Computed values

Calculations on AlGe2Si2As [P3m1] with r2SCAN yield a K_0 of 80 GPa.
Calculations on tetragonal Nb8InSb [P4/m, #83] with r2SCAN yield a theoretical density of 8.66 g/cc, a cohesive energy of 5.70 eV/atom and a DOS at the Fermi level of 1.009 per eV per atom.
With HSE06, we obtain for cubic Cd2Au2O7 [Fd-3m, #227] a formation energy from the elements of -0.18 eV/atom.
Calculations on rhombohedral HoAuS2 [R-3m, #166] with r2SCAN+rVV10 yield a formation energy from the elements of -1.47 eV/atom.
With PBEsol, we obtain for cubic Ba3Bi4O12 [Im-3, #204] a theoretical density of 7.67 g/cc, an energy above the lowest-energy combination of other phases of 21 meV per atom and a DOS at the Fermi level of 0.09 per eV per atom.
With phonons alone in PBEsol, with the spins held in order, at 300 K, we obtain for hexagonal La2Mn3Cu9P7 [P-6, #174] an electron mean free path due to electron-phonon scattering at room temperature of 3.6 nm and a resistivity due to electron-phonon scattering at room temperature of 183.33 μΩ cm.
Calculations on tetragonal YCoC [P42/mmc, #131] with PBEsol, Reuss's bound at 300 K yield a bulk modulus in the Reuss approximation at room temperature calculated with the PBEsol functional of 139.9 GPa.
Calculations on hexagonal ScAlO3 [P63/mmc, #194] with HSE06 yield a computed bandgap of 5.97 eV.
Calculations on DyS [Fm-3m] with r2SCAN (remark: 4f moments left out) yield a magnetic moment per atom of 0.00 Bohr magnetons per atom.
With r2SCAN, we obtain for cubic Lu2Sn2O7 [Fd-3m, #227] a r2SCAN Boltzmann-transport lattice thermal conductivity κ_l along the best-conducting direction at room temperature of 2.33 W/m-K.
With phonons alone in r2SCAN, at 300 K, we obtain for tetragonal ScZrN2 [P4/mmm, #123] (spin-orbit: if heavy) a resistivity due to electron-phonon scattering at room temperature of 10.69 μΩ cm and an electron MFP at room temperature (r²SCAN, incl. SOC correction if any) of 10.7 nm.
With HSE06, we obtain for O3-NaScO2 [R-3m] a magnetic moment per atom of 0.00 Bohr magnetons per atom.
Calculations on monoclinic HoRh3O6 [C2/m, #12] with r2SCAN (remark: 4f moments left out) yield a magnetic moment per atom of 0.00 Bohr magnetons per atom.
Experiment gives BeO (P63mc) a thermal conductivity of 2.72 W/(cm K) (alpha, 300 K). With Slack's formula on r2SCAN+rVV10's elastic constants, we obtain for wurtzite BeO [P63mc] a lattice thermal conductivity estimated with the Slack equation at room temperature of 128.2 W/m-K.
With r2SCAN+rVV10, from the optical spectrum, we obtain for tetragonal Ca4Sn3S5 [I4/mmm, #139] a plasma frequency of the conduction electrons of 3.66 eV.
With r2SCAN, we obtain for the (100) surface of Ga2Sn2O7 [I4/m] a surface energy per unit area of 1.23 J/m^2.
With r2SCAN+U, we obtain for orthorhombic TlCuVO4 [Pna21, #33] a theoretical density of 5.67 g/cc and an energy above the lowest-energy combination of other phases of 46 meV per atom.
Calculations on Ag4MgCdGe2Te8 [P-4] (temperature: 900, bands: hse06, carriers: holes, doping: 19) with AMSET without the carriers' screening of phonons (r2SCAN's bands fitted to HSE06's, with spin-orbit coupling) yield a p-type Seebeck coefficient S (10¹⁹ cm⁻³, 900 K, AMSET) of 414 μV/K, an AMSET-calculated p-type power factor maximized over carrier concentration at 900 K of 18.0 μW/(cm K²), a (S²σ)_max for hole doping along the highest-PF axis (AMSET, T = 900 K) of 19.7 μW/(cm K²), a thermoelectric power factor (PF) anisotropy ratio, best/worst axis, with hole doping optimized for the best axis (AMSET, T = 900 K) of 1.4 and a dimensionless figure of merit at 900 K, optimized over hole concentration, for an assumed phonon thermal conductivity of 1.05.
With rev-vdW-DF2, we obtain for CaTa2N4 [R-3m] a theoretical density of 7.72 g/cc and an energy above the lowest-energy combination of other phases of 228 meV per atom.
With r2SCAN, we obtain for rock-salt ScSe [Fm-3m] a formation energy from the elements of -1.80 eV/atom.
With Meep, on r2SCAN with the gap of HSE06, we obtain for hexagonal TmNb3O6 [P6322, #182] a 365 nm extinction ratio as a wire-grid polarizer of 16.3 dB and a WGP transmission T (λ = 365 nm) of 74 %.
With r2SCAN, we obtain for the hexagonal Ba3AgHgSb3(11-21) surface [P-6, #174] (remark: may be polar) a surface energy per unit area of 0.55 J/m^2.
With PBEsol, we obtain for orthorhombic Ca3MgPd3 [Cmcm, #63] a modulus of elasticity in shear of 25 GPa and a modulus of elasticity in tension of 65 GPa.
Calculations on Lu3Al2B3O12 [Ia-3d] with HSE06 yield a computed bandgap of 4.95 eV.
With r2SCAN with independent particles and HSE06's gap, where absorption reaches 1 per μm, we obtain for orthorhombic ZnSnO2 [Pbca, #61] an optical absorption edge taken at α = 1 μm⁻¹ of 3.20 eV.
With r2SCAN+rVV10, we obtain for trigonal YAg3Te3 [P-31m, #162] a formation energy from the elements of -0.64 eV/atom.
Calculations on the tetragonal Ca3YO4(001) surface [I4/mmm, #139] with r2SCAN yield a surface energy per unit area of 0.69 J/m^2.
Calculations on orthorhombic LiMgH3 [Pnma, #62] with HSE06 yield a formation energy from the elements of -0.29 eV/atom.
With HSE06, we obtain for CrVO4-type TiSiO4 a computed bandgap of 3.44 eV.
Calculations on orthorhombic K2Ag2Au [Immm, #71] with r2SCAN yield a ρ(300 K) for 8 nm × 8 nm wire from r2SCAN of 23.5 μΩ cm.
Measurements on KTaO3 (Pm-3m) find a thermal conductivity of 13.4 W/(m K) (300 K, 3-omega). Calculations on cubic KTaO3 (temperature: 300) with r2SCAN yield a r2SCAN Boltzmann-transport lattice thermal conductivity κ_l along the best-conducting direction at room temperature of 9.43 W/m-K, an isotopically pure average lattice thermal conductivity at room temperature (r2SCAN, BTE) of 9.48 W/m-K, a four-phonon (4ph) share of scattering among the phonons responsible for heat transport at room temperature from the Peierls–Boltzmann equation in r2SCAN of 26.6 %, a mean free path above which phonons carry half of the heat at room temperature (Boltzmann transport, r²SCAN) of 5.7 nm, a κ_lat along the a axis at room temperature from the phonon Boltzmann equation in r2SCAN of 9.43 W/m-K and a κ_ph(300 K) parallel to b from the Peierls–Boltzmann equation at the r²SCAN level of 9.43 W/m-K.
Calculations on Li3Pb2Lu3Te8 [R-3m] with Meep, on r2SCAN+rVV10 with the gap of HSE06 yield a 248 nm extinction ratio as a wire-grid polarizer of 38.0 dB and a WGP transmission T (λ = 248 nm) of 43 %.